DFT results

Task: estimate the DFT (LDA) result for Zr(Ca) in calcium yttrium nickel arsenide CaYNi2As2 (P-3m1) (1 in 4) (remark: doubtful: it includes the strain energy of another functional's geometry).
Answer: ΔE_sub 0.08 eV

Task: estimate the rVV10 result for Ta3W3S6SbTe5 (Cm) (far pair) (remark: doubtful: the cells may differ in a second way, such as a distortion that only some of them made, so their differences needn't come from the stated change).
Answer: defect–defect interaction energy (negative if attractive) -0.035 eV

Task: estimate the N12 result for V(Se)⁰ (site 2 of 2) in Sc4GeSe3 (I4/mmm) (32-atom cell).
Answer: density of states N(E) averaged over approximately E_F ± 0.4 eV 0.473 states/eV per atom

Task: estimate the DFT (r2SCAN) result for Cd4AtCl7 (P1) (remark: doubtful: the cell and its end members may not have kept one structure).
Answer: ΔH_mix relative to CdAt2 (I-42d) and CdCl2 (I-42d) 6.421 meV per atom

Task: estimate the r²SCAN+D3(BJ)-ATM result for Zn(Nb) in niobium sulfide Nb3S4 (P63/m) (1 in 12).
Answer: density of states N(E) averaged over approximately E_F ± 0.4 eV 0.339 states/eV per atom

Q: What does hybrid DFT (HSE06) give for the (11-20) facet of francium chromium selenide FrCrSe2 (R3m) (7.7 Å film) (remark: doubtful: it includes the strain energy of another functional's geometry)?
A: The surface energy γ is 0.24 J m-2.

Q: What does DFT-PBEsol give for Bi substituting for Co in B2 TiCo (Pm-3m) (1 in 16) (remark: doubtful: two programs disagree under PBEsol)?
A: The cell spin magnetic moment is 9.067 μB.

Q: What does DFT-PBEsol give for calcium ruthenium trioxide (CaRuO3) (Pnma)?
A: The volume is 11.1 Å^3/atom.
Experiment gives it a volume of 11.29 Å³/atom (diffraction).

Task: estimate the r²SCAN+rVV10 result for C(O) in magnesium orthosilicate (Mg2SiO4) (Fd-3m) (1 in 32).
Answer: computed widest band gap in the vicinity of the Fermi level 2.851 eV and computed occupied-unoccupied gap 2.851 eV
As measured, undoped Mg2SiO4 (forsterite, Pnma) has a band gap of 8.7 eV (300 K, normal-incidence specular reflectance).

Q: What does DFT-PBEsol give for Mo(Mn) in manganese aluminum (MnAl) (Pm-3m) (1 in 16)?
A: The density of states N(E) averaged over approximately E_F ± 0.4 eV is 0.926 states/eV per atom, the spin polarization ratio near the Fermi energy is -69.43 %, the cell spin magnetic moment is 29.92 μB and the max. atomic spin moment m_s is 2.175 μB.

Task: estimate the HSEsol result for vanadium monosulfide (VS) (P-6m2).
Answer: density of states N(E) averaged over approximately E_F ± 0.4 eV 0.548 states/eV per atom

Q: What does Stillinger-Weber (force field) give for Zn3Se2Te (F222)?
A: The elastic constant C44 is 33.67 GPa, the Poisson's ratio from the Hill-averaged bulk and shear moduli is 0.316, the longitudinal wave speed c_L in a polycrystal is 4.628 km s⁻¹, the transverse wave speed c_T in a polycrystalline solid is 2.401 km s⁻¹ and the θ_D^el is 274.6 K.